Compound  Symmetry  Functional  Volume [Å³ per atom]  observed
wolframite-type MnMoO$_{4}$  -  r2SCAN+U  11.4  MnMoO4 (C2/m): volume 14.23 Å³/atom (diffraction)
lithium plutonium chloride LiPuCl$_{5}$  C2/c, No. 15  r2SCAN+U  30.8  -
yttrium ruthenium silicide Y$_{5}$Ru$_{4}$Si$_{14}$  P2$_{1}$/c, No. 14  DFT (r2SCAN)  17.4  -
Cs3KZn2H8 (cesium potassium zinc hydride)  P-3m1, No. 164  DFT (r2SCAN)  20.6  -
PrNiGa  Pnma  DFT (r2SCAN)  19.2  -
intermetallic VRu$_{2}$Pt  P4/mmm, No. 123  DFT (r2SCAN)  13.7  -
Tl3YPu2Te6  C2/m  r2SCAN+rVV10  35.1  -
barium palladium bismuth antimonide Ba$_{3}$Pd$_{4}$Bi$_{2}$Sb$_{2}$  P$\bar{3}$m1, No. 164  r2SCAN+rVV10  29.4  -